Calculated properties

[PET-OMat-S (machine-learned potential)] TiSi₃Ge₄ in #6 (remark: without LO-TO splitting): highest zone-center phonon frequency = 442 cm-1
[rVV10] C₃S₂ in #64 (remark: without LO-TO splitting): highest zone-center phonon frequency = 2124 cm-1
[PET-MAD-S 1.6 (machine-learned potential)] BaCaZn in #123: elastic constant C44 = 13.32 GPa, Poisson's ratio (Hill average) = 0.212, longitudinal speed of sound in a polycrystal = 3.173 km/s, transverse speed of sound in a polycrystal = 1.919 km/s, elastic Debye temperature = 190.6 K
[DFT-PBEsol] SrCaO₂ in #141: shear modulus (Hill average) = 67.31 GPa, Young's modulus (Hill average) = 165.9 GPa, elastic constant C11 = 200.2 GPa, elastic constant C12 = 51.33 GPa, elastic constant C13 = 53.98 GPa
[DFT-r2SCAN] NiAuIn₂ in #160: formation energy = 0.09 eV/atom
[DFT-PBEsol] NiCuSn₂ in #164: density of states within about 0.4 eV of the Fermi level = 0.430 states/eV per atom
[DFT-HSE06] Ga₂Al₃P₅ in #119: theoretical smallest direct gap = 2.305 eV
[SG4] In2Ga2AsP2Sb in P2: volume = 25.2 Å³/atom
[PET-OMat-S (machine-learned potential)] zinc-blende ZnO, shear strain of +2.25% between the [001] and [110] directions: energy relative to the unstrained cell = 1.287 meV/atom, shear stress = 1.458 GPa
[SCAN] CrAl₂ in #191: volume = 13.4 Å³/atom
[HISS] Ca₂Co₃Au in #166, +2% equibiaxial strain in (101̄0): density of states within about 0.2 eV of the Fermi level = 0.285 states/eV per atom, spin polarisation near the Fermi level = 5.84 %, largest spin moment on one atom = 1.942 μB, energy relative to the unstrained cell = 5.626 meV/atom, mean in-plane stress, positive in tension = 2.222 GPa
[PET-OMat-S (machine-learned potential)] δ-WN in #187: volume = 10.4 Å³/atom; vs experiment: volume 10.23 Å³/atom (diffraction)